Calculated properties

[TM] IrPtGe2Si2 (space group No. 166), +2.4% biaxial strain in (0001), no Poisson relaxation: average DOS within approximately ±0.2 eV of the Fermi level = 0.232 states/eV per atom
[AM05] IrCoPbO6 (space group No. 163) (remark: doubtful: it includes the strain energy of another functional's geometry): configurational energy (P312 ordering taken as zero) = 0.229 meV/atom
[r2SCAN+rVV10] V2CrFe (space group No. 225), fixed V2MoFe cell (remark: doubtful): calculated energy gap = 0.00 eV
[rev-vdW-DF2] IrSeSO8 (space group Cm): heat of formation = -0.80 eV/atom
[HSE03] MgZrPd2 (space group No. 225): calculated energy gap = 0.00 eV
[PBEsol] Ni2AgCu2 (space group I4mm): average DOS within approximately ±0.2 eV of the Fermi level = 0.984 states/eV per atom, spin polarization ratio near the Fermi energy = -56.50 %, maximum spin magnetic moment on a single atom = 0.407 Bohr magnetons
[r2SCAN-L] Mg2SnO3 (space group No. 10) (remark: doubtful: the gap is so narrow that the bands may be crossed or inverted): calculated E_g (direct) = 0.180 eV
[r2SCAN] Zr3MoSe6 (space group No. 148): net magnetic moment μ = 0.17 μ_B/atom
[r2SCAN] PtTi4Al5 (space group No. 83), uniaxial strain ∥ [001]: +1.2%: mean atomic volume = 15.8 Å3/atom
[mBEEF] Au2BiScSe4 (space group No. 38): average electron effective mass = 0.26 m₀
[PBEsol] SmMnGe (space group No. 129), fixed SmMnSi cell: net magnetic moment μ = 2.68 μ_B/atom
[r2SCAN] K5AuCl4 (space group C2/m): heat of formation = -1.82 eV/atom
[PBEsol] Ir7In (space group No. 225): Voigt–Reuss–Hill shear modulus = 184.4 GPa, polycrystalline Young's modulus (Hill) = 467.7 GPa, single-crystal elastic constant C11 = 515.8 GPa, single-crystal elastic constant C12 = 247.2 GPa, single-crystal elastic constant C44 = 227.9 GPa, Voigt-Reuss-Hill Poisson ratio ν_VRH = 0.269
[rVV10] S2As2O9 (space group P21/c), at 1 GPa: mean atomic volume = 13.3 Å3/atom [expt.: S2As2O9 (P21/c) at ambient pressure: volume = 14.13 Å³/atom (diffraction)]
[PET-OMAD-S+D3(BJ) (machine-learned potential)] AgTaO3 (space group C2/m): mean atomic volume = 12.6 Å3/atom [expt.: AgTaO3 (R3c): volume = 12.10 Å³/atom (diffraction)]
[r2SCAN] Ta3Ru4Cu (space group No. 47), uniaxial strain ∥ [001]: +1%: mean atomic volume = 15.1 Å3/atom
[SevenNet-0 (machine-learned potential)] PbIn2SnO6 (space group No. 148): B_0 = 82 GPa
[r2SCAN] Lu2BiO2 (space group No. 139), P = 4 GPa: mean atomic volume = 18.3 Å3/atom
[r2SCAN] ZrNbGe2 (space group No. 187), P = 5 GPa: reflectivity R(λ = 589 nm) = 43.19 %, real refractive index (589 nm) = 3.188, optical extinction coefficient at a wavelength of 589 nm = 2.215, real refractive index (193 nm) = 1.946, optical extinction coefficient at a wavelength of 193 nm = 1.972
[HISS] W2TiVO8 (space group No. 65) (remark: not the ground state): mean atomic volume = 10.5 Å3/atom
[PBEsol] B3AlP3As (space group No. 25): transverse acoustic velocity v_T in polycrystalline form = 4.970 km s⁻¹, elastic-constant Debye temperature T_D = 681.2 K
[PBEsol] FeCo4Pd2Pt3 (space group Pmm2), at 10 GPa: lattice constant a = 2.619 angstrom, unit-cell parameter b = 3.619 angstrom, lattice constant c = 13.11 angstrom, density = 14.56 g/cc, average nearest-neighbor distance = 2.584 angstrom, d_min(Fe–first shell) = 2.598 angstrom
[TM] PbRhF6 (space group R-3m): average DOS within approximately ±0.2 eV of the Fermi level = 0.698 states/eV per atom, spin polarization ratio near the Fermi energy = -94.65 %, maximum spin magnetic moment on a single atom = 0.629 Bohr magnetons
[LDA] NiIr2Se4 (space group No. 12): average DOS within approximately ±0.2 eV of the Fermi level = 0.752 states/eV per atom